Calculated properties

## NaBePO4 (space group Cm)
HSE06 hybrid DFT results
average volume per atom: 11.5 Å3/atom
measured: NaBePO4 (P21/c): volume = 10.74 Å³/atom (diffraction)